{"compound": "Cu2SnSeS2", "space_group": "#36", "method": "HSE06", "theoretical E_g^dir [eV]": 0.59, "bandgap calculated with spin–orbit coupling (SOC) [eV]": 0.59}
{"compound": "Ba(SCN)Cl", "space_group": "P21/m", "method": "HSE06", "theoretical E_g^dir [eV]": 5.40, "bandgap calculated with spin–orbit coupling (SOC) [eV]": 5.34, "calculated density [g/cc]": 3.20, "E_compound − E_competing phases [meV atom⁻¹]": 124}
{"compound": "Ta9VO25", "space_group": "#82", "method": "HSE06", "theoretical E_g^dir [eV]": 4.18}
{"compound": "CuZn2GaS4", "space_group": "I-42m", "method": "HSE06", "theoretical E_g^dir [eV]": 2.58, "bandgap calculated with spin–orbit coupling (SOC) [eV]": 2.57, "calculated density [g/cc]": 4.18, "E_compound − E_competing phases [meV atom⁻¹]": 2}
{"compound": "GaSb2Te2Cl4", "space_group": "#2", "method": "HSE06", "theoretical E_g^dir [eV]": 1.38}
{"compound": "LiHgAsO4", "space_group": "I-4", "method": "r2SCAN", "theoretical E_g^dir [eV]": 2.65}
{"compound": "calcium selenate", "space_group": "#88", "method": "HSE06", "theoretical E_g^dir [eV]": 5.83}
{"compound": "europium monoxide", "space_group": "#225", "method": "HSE06", "theoretical E_g^dir [eV]": 0.35, "calculated density [g/cc]": 8.30, "E_compound − E_competing phases [meV atom⁻¹]": -143, "expt.": "band gap = 1.12 eV (rocksalt, 298 K), density = 8122 kg/m³ (B1 (NaCl))"}
{"compound": "ytterbium(II) chloride", "space_group": "#61", "method": "r2SCAN", "theoretical E_g^dir [eV]": 1.34}
{"compound": "YSc3O6", "space_group": "#206", "method": "HSE06", "theoretical E_g^dir [eV]": 5.47, "bandgap calculated with spin–orbit coupling (SOC) [eV]": 5.41}
{"compound": "RhSbAs", "space_group": "#14", "method": "HSE06", "theoretical E_g^dir [eV]": 0.75, "bandgap calculated with spin–orbit coupling (SOC) [eV]": 0.60, "expt.": "band gap = 0.4 eV (ceramic, 300 to 500 K, approximate thermal gap, sintered sample, resistivity vs temperature), band gap = 0.4 eV (ceramic, 300 to 500 K, thermal gap, approximate, resistivity vs temperature)"}
{"compound": "CuAlTeS", "space_group": "Cc", "method": "HSE06", "theoretical E_g^dir [eV]": 2.50, "bandgap calculated with spin–orbit coupling (SOC) [eV]": 2.44}
{"compound": "AgIrS2", "space_group": "#166", "method": "HSE06", "theoretical E_g^dir [eV]": 2.15, "bandgap calculated with spin–orbit coupling (SOC) [eV]": 1.86}
{"compound": "ZrSnF6", "space_group": "#148", "method": "HSE06", "theoretical E_g^dir [eV]": 5.62, "bandgap calculated with spin–orbit coupling (SOC) [eV]": 5.54}
{"compound": "Sr3MgTe4", "space_group": "#123", "method": "HSE06", "theoretical E_g^dir [eV]": 2.14}
{"compound": "Sr3Ga3SbSi2O14", "space_group": "#150", "method": "HSE06", "theoretical E_g^dir [eV]": 5.62}
{"compound": "stannite Ag2ZnGeS4", "method": "HSE06", "theoretical E_g^dir [eV]": 1.72, "bandgap calculated with spin–orbit coupling (SOC) [eV]": 1.71, "expt.": "band gap = 2.5 eV (tetragonal)"}
{"compound": "KBaAsO4", "space_group": "#62", "method": "HSE06", "theoretical E_g^dir [eV]": 6.14}
{"compound": "ordered CdTe0.25Se0.75", "space_group": "#121", "method": "HSE06", "theoretical E_g^dir [eV]": 1.42, "bandgap calculated with spin–orbit coupling (SOC) [eV]": 1.24}
{"compound": "Ta2W2O11", "space_group": "#166", "method": "r2SCAN+rVV10", "theoretical E_g^dir [eV]": 3.34}
{"compound": "sodium metasilicate", "space_group": "#36", "method": "HSE06", "theoretical E_g^dir [eV]": 6.12}
{"compound": "CuIn2S3I", "space_group": "Cm", "method": "HSE06", "theoretical E_g^dir [eV]": 1.52, "bandgap calculated with spin–orbit coupling (SOC) [eV]": 1.50, "calculated density [g/cc]": 4.64, "E_compound − E_competing phases [meV atom⁻¹]": 36}
{"compound": "CsNdZnSe3", "space_group": "#63", "method": "r2SCAN", "remark": "4f levels left out", "theoretical E_g^dir [eV]": 2.46}
{"compound": "barium dititanate", "space_group": "#5", "method": "HSE06", "theoretical E_g^dir [eV]": 4.23}
{"compound": "ScNbNi2Sn2", "space_group": "#160", "method": "HSE06", "theoretical E_g^dir [eV]": 1.35, "bandgap calculated with spin–orbit coupling (SOC) [eV]": 0.59}
{"compound": "BiScS3", "space_group": "#62", "method": "HSE06", "theoretical E_g^dir [eV]": 2.23}
{"compound": "chalcopyrite lithium indium diselenide", "method": "HSE06", "theoretical E_g^dir [eV]": 2.58, "bandgap calculated with spin–orbit coupling (SOC) [eV]": 2.46, "calculated density [g/cc]": 4.41, "E_compound − E_competing phases [meV atom⁻¹]": -83, "expt.": "LiInSe2 (Pna21): band gap = 2.86 eV; LiInSe2 (orthorhombic, Pna21): band gap = 2.86 eV (direct), density = 4.47 g/cm³"}
{"compound": "Ca3MoO6", "space_group": "#14", "method": "HSE06", "theoretical E_g^dir [eV]": 4.00, "bandgap calculated with spin–orbit coupling (SOC) [eV]": 3.79}
{"compound": "ordered Cd0.8Zn0.2Te", "space_group": "#82", "method": "HSE06", "theoretical E_g^dir [eV]": 1.63, "expt.": "Cd0.8Zn0.2Te (alloy, F-43m): band gap = 1.57 eV (300 K, optical transmission cut-on)"}
{"compound": "KWTeO4F3", "space_group": "#14", "system": "without spin polarization", "method": "r2SCAN", "theoretical E_g^dir [eV]": 4.03}
{"compound": "Ba2Nb2O7", "space_group": "#63", "method": "HSE06", "theoretical E_g^dir [eV]": 3.94, "bandgap calculated with spin–orbit coupling (SOC) [eV]": 3.93, "calculated density [g/cc]": 5.89, "E_compound − E_competing phases [meV atom⁻¹]": 7}
{"compound": "MgHg2Cd2Se5", "space_group": "I-4m2", "method": "HSE06", "theoretical E_g^dir [eV]": 0.97}